Calculated properties

## NiAl₃ intermetallic in P6̄m2
MACE-MPA-0 (machine-learned potential) results
formation energy: -0.21 eV/atom
observed: NiAl3 (Pnma): formation enthalpy = -150.6 kJ/mol, or -0.3902 eV/atom

## aluminum boride AlB₂ in P6/mmm, +2.25% biaxial strain in the (10-10) plane
DFT-PBEsol results
volume: 8.8 Å³/atom

## CoNiAl₂ intermetallic in P4/mmm
DFT-r2SCAN results
remark: doubtful: it includes the strain energy of another functional's geometry
formation energy: -0.61 eV/atom

## lonsdaleite (C) in P63/mmc
DFT-r2SCAN results
lowest optical phonon at the zone centre (negative if imaginary): 539.8 cm⁻¹

## ZrSi₂O₆ in C222, +1.5% biaxial strain in the (010) plane
DFT-PBE results
longest distance from O to its first shell of neighbours: 1.637 Å
strain normal to the (010) plane: -1.818 %

## tungsten tin selenide WSnSe₄ in P3m1
DFT (LDA) results
density of states within about 0.2 eV of the Fermi level: 0.291 states/eV per atom

## Zn₂SnGeN₄ in Pc, +1.5% uniaxial strain along [001], other dimensions held
DFT-PBE results
remark: doubtful: the differences between the cells may be largely numerical noise or rounding
mean electron effective mass: 0.09 m_e

## platinum palladium nickel silicide Pt₅Pd₂NiSi₈ in Pm, +2.4% uniaxial strain along [010], other dimensions held
DFT-r2SCAN results
density of states within about 0.4 eV of the Fermi level: 0.264 states/eV per atom

## body-centered cubic Au
DFT-PBE results
volume: 18.3 Å³/atom
observed: Au (Fm-3m): volume = 16.88 Å³/atom (293 K, diffraction)

## Mg2ZnO3 in P-3m1, +1.2% biaxial strain in the (0001) plane
DFT-PBEsol results
energy relative to the unstrained cell: 3.067 meV/atom
mean in-plane stress, positive in tension: 4.218 GPa

## indium telluride InTe in Fm3̄m, -2% uniaxial strain along [001]
DFT-PBE results
density of states within about 0.2 eV of the Fermi level: 0.499 states/eV per atom
mean Fermi velocity: 9.118 10⁵ m/s
uniaxial stress, positive in tension: -1.656 GPa

## zinc-blende AlP
PBE+D3(BJ) results
mean electron effective mass: 0.32 m_e

## Pt2GeSi in Pmc21
DFT-r2SCAN results
density of states within about 0.2 eV of the Fermi level: 0.224 states/eV per atom

## indium gallium nitride InGaN₂ in P4̄m2
GFN1-xTB (tight binding) results
volume: 14.8 Å³/atom

## TaNbW₂ intermetallic in P2/m
revPBE results
calculated band gap: 0.00 eV

## barium titanium zirconium oxide Ba₂TiZrO₆ in P4/mmm, -2% uniaxial strain along [100]
rigid-ion Morse (force field) results
energy relative to the unstrained cell: 4.693 meV/atom
uniaxial stress, positive in tension: -5.498 GPa

## gold tin antimonide AuSn₈Sb in C222, +1.5% biaxial strain in the (010) plane
BLYP results
remark: doubtful: it relaxed to a cell whose proportions differ from the given one's by over 8%
volume: 31.5 Å³/atom

## LaTi₂S₄I in P4/mmm
SevenNet-l3i5 (machine-learned potential) results
formation energy: -1.41 eV/atom

## Cd₄SnSiO₈ in I4̄, +1.5% uniaxial strain along [001]
HSE06@PBE results
calculated smallest direct gap: 2.481 eV

## Nb₂AlC MAX phase, +0.8% biaxial strain in the (11-20) plane
PET-OMAD-S (machine-learned potential) results
energy relative to the unstrained cell: 1.878 meV/atom
mean in-plane stress, positive in tension: 2.609 GPa

## B₇N₆Sb in I4̄m2
SevenNet-l3i5 (machine-learned potential) results
volume: 7.3 Å³/atom

## TiPtSi in Pnma
HSEsol results
calculated band gap: 0.00 eV

## GeSiO₄ in C222₁, +3% biaxial strain in the (001) plane
PBEsol+D3(BJ) results
energy relative to the unstrained cell: 2.773 meV/atom
mean in-plane stress, positive in tension: 1.506 GPa

## CaHf4O8 in R-3m
DFT-PBEsol results
formation energy: -3.20 eV/atom